DFT-LDA gives rhombohedral ScGaO3 (space group #155) an electron effective mass m* of 0.45 mₑ. MACE-MPA-0 (machine-learned potential) gives trigonal InBNP (space group #156) a Hill shear modulus of 38.63 GPa, a VRH-averaged elastic modulus E of 99.16 GPa, a stiffness matrix element C11 of 125.1 GPa, a stiffness matrix element C12 of 36.38 GPa, a stiffness matrix element C13 of 47.45 GPa and a stiffness matrix element C33 of 190.8 GPa. MACE-MPA-0 (machine-learned potential) gives rhombohedral Fe2Co4InAl (space group #166) a volume of 13 Å^3/atom. GGA-PBEsol gives tetragonal Sr2FeNbO6 (space group #123) ((110) biaxial strain, ε∥ = +4.5%, ε⊥ = 0) a mean density of states in a window of roughly ±0.2 eV centred on EF of 0.238 states/eV per atom, a spin polarization near the Fermi level of -47.89 %, a largest atomic spin magnetic moment of 3.402 Bohr magnetons, a strain energy Es of 43.98 meV/atom and an avg. in-plane stress (+ = tension) of 11.84 GPa. GGA-PBE predicts that cubic K2AgTlI6 (space group #225) (under 2 GPa) has a mean density of states in a window of roughly ±0.2 eV centred on EF of 0.266 states/eV per atom. Stillinger-Weber (force field) gives 6H-ZnS (P63mc starting geometry (form 2)) a volume of 20 Å^3/atom. Measurements on ZnS (10-layer polytype, P63mc) find a volume of 19.76 Å³/atom (diffraction). AM05 predicts that tetragonal Na2Mn2PAs (space group #99) (alternating spin-up and spin-down (110) planes) (remark: doubtful: it includes the strain energy of another functional's geometry) has a total energy relative to the ferromagnetically initialized calculation of 88.80 meV per Mn atom. GGA-PBE gives orthorhombic WVO4 (space group #51) (-0.5% [100] uniaxial strain) a volume of 17 Å^3/atom. DFT-LDA gives ZrTiSn2Te8 (space group P2/m) a volume of 29 Å^3/atom. GGA-PBEsol gives Cu3In2AlO6 (space group C2/m) a calculated Eg (direct) of 1.251 eV. MACE-MPA-0 (machine-learned potential) predicts that orthorhombic TiTaAl2 (space group #65) has a heat of formation of -0.3 eV atom⁻¹. HSE03 predicts that orthorhombic PbSnO3 (space group #38) has a calculated energy gap of 2.0 eV. Experiment gives PbSnO3 (Fd-3m) a band gap of 2.8 eV (powder, UV-vis diffuse reflectance). GGA-PBEsol gives monoclinic SrZnSi2O6 (space group #15) (remark: doubtful) a hole effective mass (harmonic mean over directions) of 2.518 mₑ. GGA-PBEsol gives trigonal Co2NiSi6 (space group #164) ((0001) biaxial strain, ε∥ = -1.5%, ε⊥ = 0) a ⟨dNN⟩ of 2.268 Å, a smallest first-neighbour distance of nickel of 2.290 Å and a d_max from Ni to its first coordination shell of 2.347 Å. SevenNet-l3i5 (machine-learned potential) gives Heusler VFe2Al a volume of 12 Å^3/atom. rev-vdW-DF2 gives rhombohedral Ge2BiSbS5 (space group #160) (+0.8% [0001] uniaxial strain) a length of lattice vector a of 3.862 Å, a cell parameter along the c axis of 49.26 Å, a crystal density of 4.982 g/cm^3, a ⟨dNN⟩ of 2.643 Å, a smallest first-neighbour distance of sulfur of 2.527 Å and a d_max from S to its first coordination shell of 3.004 Å. B3LYP predicts that trigonal SnPbSSe (space group #156) (remark: doubtful: the step to a band edge, which was taken from another method's bands, may not hold here) has a calculated Eg (direct) of 1.138 eV. PBE+D3 predicts that trigonal Bi4SeS (space group #164) has a mean density of states in a window of roughly ±0.4 eV centred on EF of 0.414 states/eV per atom. GGA-PBEsol gives trigonal CdZn2S3 (space group #156) a Hill shear modulus of 26.48 GPa, a VRH-averaged elastic modulus E of 70.66 GPa, a stiffness matrix element C11 of 110.0 GPa, a stiffness matrix element C12 of 49.98 GPa and a stiffness matrix element C13 of 47.26 GPa. GGA-PBE gives trigonal Ga2Al3BAs6 (space group #156) a heat of formation of -0.2 eV atom⁻¹. optB88-vdW gives KF (space group Fm-3m) (at 8 GPa) a volume of 16 Å^3/atom. When KF (Fm-3m) at ambient pressure is measured, the volume is 19.11 Å³/atom (diffraction). HSE06@PBE gives orthorhombic GeSi2O6 (space group #21) (+1% [100] uniaxial strain, lateral dimensions fixed) (remark: doubtful: the step to a band edge, which was taken from another method's bands, may not hold here) a calculated energy gap of 6.6 eV. WC predicts that trigonal NbZrTiO6 (space group #156) has a mean density of states in a window of roughly ±0.2 eV centred on EF of 0.459 states/eV per atom, a spin polarization near the Fermi level of 96.81 % and a largest atomic spin magnetic moment of 0.464 Bohr magnetons. MACE-MPA-0 (machine-learned potential) gives corundum V2O3 (space group #167) (+1.2% [0001] uniaxial strain) (remark: doubtful: it relaxed to a cell whose proportions differ from the given one's by over 8%) a volume of 11 Å^3/atom. When unstrained V2O3 (R-3c) is measured, the volume is 9.86 Å³/atom (diffraction).